| crystal | space group | lab value | functional | mean atomic volume [Å³/atom] |
|---|---|---|---|---|
| Ca4Co3C5 (calcium cobalt carbide) | P-1 | - | r²SCAN | 16 |
| SrBi2O4 | I41 | - | r²SCAN | 19 |
| Ni17S18 (nickel sulfide) | R-3m | Ni17S18 (P3121): volume = 13.97 Å³/atom (diffraction) | r²SCAN | 14 |
| ordered Cs2Rb0.5Na0.5As | P-6m2 | - | r²SCAN+rVV10 | 42 |
| Ba-La-Zn compound BaLaZn10 | Pmmm | - | r²SCAN | 19 |
| C14H14IN3O2 | P-1 | - | r²SCAN+rVV10 | 10 |
| RbBaF6 | Pm-3 | - | r²SCAN | 17 |
| Gd3Ni13B2 (gadolinium nickel boride) | P6/mmm | - | r²SCAN | 13 |